Simulation summary

According to DFT-r2SCAN, orthorhombic As3 B2 Ga1 (Imm2) has a computed E_gap of 0.78 eV.
At the DFT-PBEsol level, PbSbAsO6 (P312) (remark: doubtful: it includes the strain energy of another functional's geometry) shows an alloy formation enthalpy from the P-31m parent compounds PbSb2O6 and PbAs2O6 of 14.81 meV/atom.
At the DFT-r2SCAN level, the (100) face of tetragonal ordered Sn0.5Si0.5O2 (I-4) (slab thickness = 5.3 Å) shows a computed E_gap of 3.20 eV.
At the PBE+D3(BJ) level, a freestanding sheet of monoclinic Bi1 Sb1 Se3 (C2/m) (2-layer) (remark: doubtful) shows a hole effective mass (harmonic mean over directions) of 2.455 m0.
At the SCAN level, monoclinic ordered In0.25Al0.125Ga0.625As (Cm) (remark: doubtful: it includes the strain energy of another functional's geometry) shows a ΔH_f of -0.37 eV atom⁻¹.
At the PET-MAD-S 1.6 (machine-learned potential) level, monoclinic ordered Ta1.5Nb0.5ZrSn (Pm) shows a polycrystalline shear modulus in the Voigt-Reuss-Hill approximation of 49.86 GPa, a Hill-averaged Young's modulus of 132.5 GPa, a highest phonon frequency at q = 0 for the cell used in the calculation of 215.5 cm^-1 and an alloy formation enthalpy from the Pmm2 parent compounds Ta3Nb3Sn2 and Ta3Zr3Sn2 of 8.545 meV/atom.
According to DFT-PBEsol, the (11-20) face of trigonal ordered Ga0.5In0.5As0.5Sb0.5 (P3m1) (slab thickness = 8.6 Å) has a surface energy of 0.47 J m⁻².
At the DFT-PBEsol level, a neutral Sb_i center in orthorhombic ordered AlP0.4As0.4Sb0.2 (Imm2) (cell size N_atoms = 30) (remark: doubtful) shows a total spin magnetic moment of the cell of 0.189 μB and a largest local spin magnetic moment μ_spin of 0.015 μB.
At the PBE0+D3(BJ)-ATM level, the (010) face of monoclinic Nb1 O5 V1 (Cm) (slab thickness = 7.4 Å) shows a CBM depth below vacuum of 4.26 eV.
According to r2SCAN+D3(BJ), the (110) face of β-LiAl (Fd-3m) (slab thickness = 20.2 Å) has a surface energy of 0.99 J m⁻².
At the DFT-PBEsol level, an Al_Ge center (site 3 of 5) in monoclinic ordered Si0.5Ge2.5N4 (Pm) (1 out of 10) (remark: doubtful: the moment doesn't fit the electron count, so bands are partly filled on this k-mesh) shows a computed widest DOS gap near the Fermi level E_F of 2.561 eV and a computed HOMO-LUMO gap of 0.000 eV.
At the DFT-PBE level, the (100) face of monoclinic Al1 Cu3 In2 O6 (C2/m) (slab thickness = 21.4 Å) shows a CBM depth below vacuum of 5.48 eV.
According to PBEsol+D3, a freestanding sheet of o-SiP (thickness 1 layer) has a computed smallest valence-to-conduction band gap at the same k-point of 1.775 eV. Measurements on bulk SiP (Cmc21) find a band gap of 1.71 eV.
According to DFT-r2SCAN, the (010) face of MnP-type PdGe (slab thickness = 3.6 Å) has a density of states within about 0.4 eV of the Fermi energy of 0.476 states/eV per atom.
According to DFT-r2SCAN, Li2ClF (P4/mmm) has a ΔH_f of -2.43 eV atom⁻¹.
According to PET-OMat-S (machine-learned potential), tetragonal ordered Ta0.5Nb0.5C (P4/mmm) (remark: without LO-TO splitting) has a highest optical phonon frequency at Γ of 573 cm^-1.